[hybrid DFT (HSE06)] ZrNBr (Pmmn): mean atomic volume = 23.9 A^3/atom [measured: volume 21.37 Å³/atom (diffraction)]
[r2SCAN+rVV10] Mn2InO4 (Imma): net magnetic moment μ = 0.00 Bohr magnetons per atom
[r2SCAN+D3] Eu2Bi2Te2S3 (P-3m1): ΔE_f = -1.28 eV per atom
[r2SCAN+D3] magnesium hydroxychloride (Mg(OH)Cl) (P2_1/m): theoretical direct band gap = 5.78 eV